Computed values

Compound	Space group	Case	Theory	Remark	Result	experimental value
Al6 Au4 Rb1	P-6m2, No. 187	-	DFT (r2SCAN)	-	volume 18.6 Å³/atom	-
Cl5 K1 Sn2	I4/mcm, No. 140	-	DFT-PBEsol	-	hole mass (harmonic mean over directions) 1.386 m_e	-
Al4 As3 P1	R3m, No. 160	+3% biaxial strain in the (0001) plane	GW (G₀W₀@PBE)	doubtful: the k-mesh, or the interpolation on it, may be too coarse	theoretical smallest direct gap 2.201 eV	-
Al2 Ga1 N3	Cm, No. 8	Cm order with 44% unlike pairs	DFT-PBE	-	formation energy -1.09 eV/atom	-
Se2 Zr1	Fm-3m, No. 225	-	DFT-PBEsol	-	volume 23.0 Å³/atom	-
Al1 B1 N2	Pmm2, No. 25	-	DFT (r2SCAN)	-	hole mass (harmonic mean over directions) 1.802 m_e	-
GdYPt2Sb2	R3m	-	PET-OMat-S (machine-learned potential)	-	shear modulus (Hill average) 46.70 GPa; Young's modulus (Hill average) 120.8 GPa; elastic constant C11 160.4 GPa; elastic constant C12 66.21 GPa; elastic constant C13 65.34 GPa; elastic constant C33 161.5 GPa	-
Na2PNO6	Pm	-	DFT-PBEsol	-	mean distance from the Na site to its 12 nearest neighbours 2.821 Å	-
N1 Zr1	P63/mmc, No. 194	+0.75% uniaxial strain along [11-20]	DFT (LDA)	-	volume 11.7 Å³/atom	unstrained N1 Zr1 (Fm-3m): volume 11.99 Å³/atom (diffraction)
Sr2PbSnO6	P4/mmm	-	MACE-MPA-0 (machine-learned potential)	-	shear modulus (Hill average) 70.55 GPa; Young's modulus (Hill average) 178.6 GPa; elastic constant C11 217.2 GPa; elastic constant C12 95.70 GPa; elastic constant C13 67.06 GPa; elastic constant C33 249.3 GPa	-
Si2CO6	C222	-	MACE-MPA-0 (machine-learned potential)	-	volume 11.8 Å³/atom	-
As1 Ru1 Sb1	Pmn21, No. 31	-	PBE0	-	theoretical band gap 1.30 eV	-
Pt1 Ru3	P-6m2, No. 187	-1.5% biaxial strain in the (0001) plane	TPSS	-	density of states within about 0.2 eV of the Fermi level 1.026 states/eV per atom	-
Nb1 O4 Sc1	P-4m2, No. 115	at 16 GPa	MACE-MPA-0 (machine-learned potential)	-	lowest optical phonon at the zone centre (negative if imaginary) 54.39 cm⁻¹	-
C3 Ge1 Si3 Sn1	P3m1, No. 156	-	GFN1-xTB (tight binding)	-	bulk modulus 140 GPa	-
O9 Pb3 Sn1 Ti2	Pm, No. 6	+2.25% biaxial strain in the (001) plane	r2SCAN0	-	theoretical smallest direct gap 4.497 eV	-
Al2 As1 Ga1 In1 P2 Sb1	Pm, No. 6	-	DFT-PBEsol	doubtful: the gap is so narrow that the bands may be inverted	mean electron effective mass 0.13 m_e	-
S2 Ta1	-	atomically thin sheet, +0.75% biaxial strain in its plane	DFT-PBEsol	-	density of states within about 0.2 eV of the Fermi level 0.739 states/eV per atom; energy relative to the unstrained cell 1.737 meV/atom; mean in-plane stress, positive in tension 1.197 N/m	-
beta-Si3N4	P63/m, No. 176	started as P63	vdW-DF-cx	-	energy relative to the I-43d structure -59.79 meV/atom	-
Al1 O6 Sm2 Ti1	P4/mmm, No. 123	-	SevenNet-l3i5 (machine-learned potential)	-	lowest optical phonon at the zone centre (negative if imaginary) -61.94 cm⁻¹	-
In3 Na5 O4	P2, No. 3	-	vdW-DF-cx	-	density of states within about 0.4 eV of the Fermi level 0.126 states/eV per atom	-
Cd5 Ge3 H1	I4/mcm, No. 140	-	PBE+D3(BJ)	-	density of states within about 0.4 eV of the Fermi level 0.321 states/eV per atom	-
hexagonal VSi2	-	+1% biaxial strain in the (0001) plane	DFT-PBEsol	-	volume 12.7 Å³/atom	unstrained VSi2 (P6422): volume 12.82 Å³/atom (diffraction)
Hf3 O8 Sn1	P-4m2, No. 115	at 6 GPa	HSE06@PBE	-	theoretical band gap 4.37 eV	-